Calculated properties

Crystal & Symmetry & System & Theory & Remark & Result & measured \\
\hline
monoclinic Ge3N8Si3 & Pm, monoclinic & ε_biax = +0.75% in the (010) plane & DFT-PBEsol & - & maximum distance from Si to its first-shell neighbors 1.780 Å; strain along the (010) plane normal -0.333 % & - \\
monoclinic HfSiTaZr & Pm, monoclinic & - & rVV10 & - & DOS within ~0.2 eV of EF 0.911 states/eV per atom & - \\
orthorhombic C2NbTa & Pmma, orthorhombic & - & PET-OMat-S (machine-learned potential) & without LO-TO splitting & highest optical phonon frequency at Γ 651 cm^-1 & - \\
simple cubic Sb & - & - & DFT-PBEsol & - & average volume per atom 28.5 A^3/atom & volume 31.55 Å³/atom (diffraction) \\
Li6CoCl8 & Fm-3m & - & DFT-PBE & - & average volume per atom 18.1 A^3/atom & volume 17.99 Å³/atom (diffraction) \\
tetragonal Co2FePd & P4/mmm, tetragonal & - & EAM (force field) & without LO-TO splitting & highest optical phonon frequency at Γ 268 cm^-1 & - \\
tetragonal CdO3Zn2 & I-4m2, tetragonal & ε_biax = +1.5% in the (001) plane, all other strains zero & PET-MAD-S 1.6+D3(BJ) (machine-learned potential) & - & softest optical mode frequency at q = 0 (negative if unstable) 83.48 cm^-1 & - \\
CuAu-ordered AsGa2P & - & - & DFT (LDA) & - & me* 0.06 m0 & - \\